Computed values

Crystal  Symmetry  System  Method  Remark  Result  experimental value
TlTaS3  No. 62  -  r2SCAN meta-GGA  -  calculated smallest direct gap 0.75 eV  optical gap = 0.78 eV (at an unstated temperature)
ZnAl2O4 spinel  -  -  r2SCAN+D3  the highest of several  zone-centre longitudinal optic mode frequency 838 cm⁻¹  -
EuIrGe3  No. 107  -  vdW-DF-cx  in its own antiferromagnetic order  net magnetization 0.00 μ_B/atom  saturation moment per atom = 1.4 μB (single crystal, in a saturating field, high-field magnetization)
Bi2ZnB2O7  No. 32  -  r2SCAN+rVV10  -  static dielectric constant ε0 19.0  static permittivity = 36.8 (orthorhombic, single crystal, 298 K, component eps11, constant stress)
TlHgCl3  No. 62  at the r2SCAN+rVV10 geometry  evGW0  -  calculated energy band gap 4.57 eV  band gap = 2.74 eV (single crystal, 292 K, optical absorption edge)
Na2Ti3O7  No. 11  -  RPBE  -  unit-cell edge length a 8.775 Å; b 3.840 Å; lattice parameter c 9.348 Å; ∠(a, c) 101.73 deg  -
Cs2Sb  No. 62  -  rVV10  -  enthalpy of formation -0.50 eV/atom  -
rock salt CaTe  No. 225  at the r2SCAN+rVV10 geometry  DD-RSH-CAM with spin-orbit coupling  -  calculated energy band gap 2.43 eV  optical gap = 4.1 eV
calcite-type MgCO3  -  -  RPBE  -  compression modulus 92 GPa  bulk modulus = 107 GPa (calcite structure, powder, 300 K, high-pressure energy-dispersive XRD)
CrOCl  Pmmn  -  revPBE+D3  -  Cr spin moment 2.36 μB  -
CeSi  No. 62  -  RPBE  -  Ce spin moment 0.76 μB  -
cementite (Fe3C)  Pnma  -  BEEF-vdW  -  mean atomic volume 9.6 Å³/atom  volume = 9.67 Å³/atom (120 K, diffraction)